formula  space group  case  method  remark  result  experiment
tungsten(IV) oxide  Fm-3m  (110)-oriented surface, d_slab = 3.5 Å  HSE06 hybrid DFT  doubtful: it includes the strain energy of another functional's geometry  surface energy σ 0.66 J m⁻²  -
C1 F1 Fr1 O3 Pb1  P-6m2  (11-20)-oriented surface, d_slab = 5.4 Å  N12-SX  -  EA 1.10 eV  -
NbNi2  P63/mmc  (10-10) surface, 4.1 Å film  HSE06 hybrid DFT  -  vacuum work function 4.01 eV  -
TiTaWRu  P4mm  (110) surface, 4.4 Å film  mTASK  -  DOS near EF (about ±0.2 eV) 1.051 states/eV per atom  -
Ga3SeS2  Cm  -  r2SCAN+D3(BJ)  -  mean atomic volume 22.6 A^3/atom  -
lead hafnium oxide  P21/m  -  r2SCAN meta-GGA  -  unit-cell edge length a 5.372 Å; unit-cell parameter b 3.441 Å; unit-cell parameter c 8.310 Å; angle between the a and c axes of the conventional cell 102.0 degrees  -
Ba5Ca  P-62m  (10-10) surface, 19.1 Å film  r2SCAN+SOC  -  theoretical VBM–CBM gap 0.00 eV  -
Al5 As8 Ga3  Pmm2  neutral Ga vacancy (site 2 of 2), supercell of 64 atoms  HSE06 hybrid DFT  -  theoretical largest energy gap near the Fermi level 1.649 eV; theoretical electronic gap between occupied and empty levels 0.000 eV  -
beta-B3Si  -  -  r2SCAN+D3(BJ)  -  theoretical largest energy gap near the Fermi level 1.514 eV; theoretical electronic gap between occupied and empty levels 1.514 eV  band gap = 2.0 eV (diffuse reflectance)
Li2PbMnCl6  R-3  -  r2SCAN meta-GGA  -  elastic constant C33 50.46 GPa; elastic constant C44 13.23 GPa; maximum atom-resolved spin moment 4.559 Bohr magnetons; polycrystalline Poisson's ratio ν (Hill average) 0.309; vL (polycrystal) 3.730 km/s; vt (polycrystal) 1.963 km/s  -
calcium nitride fluoride  Fd-3m  -  GGA-PBEsol  -  lowest optical phonon frequency at Γ (imaginary shown as negative) 107.8 cm⁻¹  -
Cd6 Mg1 Se6 Te1  R3m  neutral Te self-interstitial, 42-atom host supercell, chemical potentials taken from the elemental phases  r2SCAN meta-GGA  -  energy of formation 1.95 eV  -
Cl4 F2 Pd1 Rb2  C2/m  Ba incorporated on the Rb sublattice, 1/8 substitution  N12  doubtful: the moment doesn't fit the electron count, so bands are partly filled on this k-mesh  total magnetic moment per cell 0.555 Bohr magnetons; maximum atom-resolved spin moment 0.069 Bohr magnetons  -
N1 Nb1 O2 Sr1  Ima2  As incorporated on the N sublattice, 1/6 substitution  optB88-vdW  doubtful: it includes the strain energy of another functional's geometry  ΔE_sub 3.69 eV  -
C3 N5 Nb8  Amm2  -  HSE06 hybrid DFT  -  DOS near EF (about ±0.4 eV) 0.354 states/eV per atom  -
Mo1 N3 Ta2  P-62m  neutral Mo vacancy, 36-atom host supercell, chemical potentials taken from the elemental phases  HSE06 hybrid DFT  doubtful: it includes the strain energy of another functional's geometry  energy of formation 0.19 eV  -